Computed values

ZrZn3 (Pm-3m, no. 221); LDA; near-Fermi-level density of states (DOS, window half-width ≈ 0.2 eV) 0.632 states/eV per atom; mean Fermi speed 4.371 10⁵ m/s; GH 55.45 GPa; E_VRH 144.3 GPa; elastic tensor component C11 161.9 GPa; elastic tensor component C12 100.7 GPa
Ti4IrCu3 (P4/mmm, no. 123); PBEsol; lattice parameter a 6.182 Å; unit-cell parameter c 2.958 Å; ρ_calc 8.438 g/cm³; mean NN distance 2.635 Å
chalcopyrite CuGaSe2 (I-42d); WC; GH 25.20 GPa; E_VRH 67.07 GPa; elastic tensor component C11 86.70 GPa; elastic tensor component C12 55.61 GPa; elastic tensor component C13 55.47 GPa
boron nitride, sheet; revPBE+D3; electron effective mass m* 0.89 mₑ
GeSiO4 (P21), at 12 GPa; PBEsol; average volume per atom 11 Å³/atom
TaNbSe5 (P1, no. 1); r2SCAN; average volume per atom 27 Å³/atom
selenium (Pm-3m, no. 221), started as Pm-3m; r²SCAN+D4; average volume per atom 22 Å³/atom; vs observed: Se (P21/c): volume 30.28 Å³/atom (diffraction)
Ge2SiN4 (Cc, no. 9), -1.5% biaxial strain in the (010) plane; PBE (remark: doubtful); hole eff. mass (directional harmonic avg.) 1.270 mₑ
GaAl3P2As2 (Pm, no. 6), +0.8% uniaxial strain along [001]; PBEsol (remark: doubtful); ε∞ (isotropic average) 9.659; n_avg (long-wavelength limit, mean over directions) 3.108
AlB3N3P (Imm2, no. 44), at 6 GPa; HSE06@PBE; calculated Eg (direct) 2.852 eV
ordered Hf0.5Ti0.5Si (P2_1/m, no. 11), +1% uniaxial strain along [010]; LDA; average volume per atom 15 Å³/atom
B2 nickel monoaluminide; PBE; near-Fermi-level density of states (DOS, window half-width ≈ 0.2 eV) 0.425 states/eV per atom; mean Fermi speed 7.261 10⁵ m/s; Drude plasma energy ħω_p averaged over directions 7.174 eV; bulk resistivity × MFP, directional mean 7.270 10⁻¹⁶ Ω m²
IrCu (P-6m2, no. 187); r2SCAN (remark: doubtful: it includes the strain energy of another functional's geometry); E_form 0.1 eV/atom
LuFe2 (Fd-3m); SevenNet-0 (machine-learned potential); average volume per atom 15 Å³/atom
W3CrN4 (C2/m, no. 12), at 10 GPa; r2SCAN; net magnetization 0.0 μ_B/atom
LuSi2TaO8 (I-4), +2.4% biaxial strain in the (001) plane; PBE; lattice parameter a 4.857 Å; unit-cell parameter c 10.38 Å; ρ_calc 7.325 g/cm³; mean NN distance 1.766 Å; shortest O nearest-neighbour distance 1.679 Å; distance from O to its farthest first-shell neighbor 1.687 Å